Simulation summary

formula, space group, system, theory, remark, result, expt.
Ba5SrO6, "C2/m, No. 12", "v_Ba^{0} defect (site 1 of 3), calculated in a cell of 24 atoms", SCAN, -, total spin moment per cell 2 μB; largest atomic spin magnetic moment 0.257 μB, -
Si2N2O, Cmc21, "(010) surface, 11.0 Å film", DFT (LDA), -, electron affinity 3.71 eV, -
Si5C, "I-4m2, No. 119", -, PBEsol+D3(BJ), -, calculated energy gap 0.00 eV, -
In2Ga4P2Sb3As, "P1, No. 1", -, PET-OMAD-S (machine-learned potential), -, "G_Hill 28.90 GPa; VRH-averaged elastic modulus E 73.82 GPa; highest Gamma-point phonon wavenumber of the calculated cell 349.9 cm-1; energy of mixing ΔE_mix (reference states: InGa2PAs2 and InGa2PSb2, both in space group Imm2) 6.271 meV/atom; isotropic Poisson ratio (VRH) 0.277; empirically estimated Vickers hardness 4.364 GPa", -
Pd (palladium), -, "slab cut parallel to the (001) plane, ~10 Å thick, outermost Pd replaced by Co", DFT-PBEsol, -, net spin moment 1.00 μ_B/atom, -
ZnAl2O4 spinel, Fd-3m, "neutral Al-on-Zn antisite, 28-atom cell", DFT-PBEsol, -, calculated max. energy gap near EF 3.941 eV; calculated HOMO-LUMO energy gap ΔEHL 0.000 eV, -
Ti3Ta2NbC6, C2/m, "(100) surface, 14.0 Å film", PW91, -, electronic DOS in a window of about ±0.2 eV centered on the Fermi energy 0.366 states/eV per atom, -
4H-carborundum, -, -, MACE-MPA-0 (machine-learned potential), -, mean atomic volume 10.6 A^3/atom, "SiC (51-layer polytype, R3m): volume = 10.34 Å³/atom (diffraction)"
HfSi2C3, Cmc21, "(110) surface, 5.0 Å film", DFT-r2SCAN, -, VBM depth below vacuum 3.73 eV, -
MnS (manganous sulfide), "Fm-3m, No. 225", -, WC, not the ground state, electronic DOS in a window of about ±0.4 eV centered on the Fermi energy 0.605 states/eV per atom; spin polarization P close to the Fermi level -18.99 %; largest atomic spin magnetic moment 3.746 μB, "ordered moment = 4.54 μB (for Mn, at 4.2 K, by neutron diffraction)"
zincblende aluminium arsenide, "F-43m, No. 216", "v_Al^{0} defect, calculated in a cell of 32 atoms", PBEsol+D3(BJ), "doubtful: the moment doesn't fit the electron count, so bands are partly filled on this k-mesh", total spin moment per cell 1.672 μB; largest atomic spin magnetic moment 0.261 μB, -
HfSSe, -, "Cl_Se defect (site 1 of 3) in a sheet, 1/9 substitution", DFT (LDA), -, calculated max. energy gap near EF 0.702 eV; calculated HOMO-LUMO energy gap ΔEHL 0.000 eV, -
Lu2TaNbO8, "P2, No. 3", "Cu_i^{0} defect, calculated in a cell of 24 atoms", LAK, -, total spin moment per cell 1 μB; largest atomic spin magnetic moment 0.725 μB, -
NaLi2C3, "Imm2, No. 44", -, optB88-vdW, -, electron band mass 0.79 m0, -
NiNbO4(001) slab, "P2/c, No. 13", slab thickness = 5.0 Å, optB88-vdW, doubtful: it includes the strain energy of another functional's geometry, surface energy 1.26 J/m^2, -
NiPtAg6Cu8, "Pm, No. 6", -, SevenNet-l3i5 (machine-learned potential), -, formation enthalpy 0.07 eV atom⁻¹, -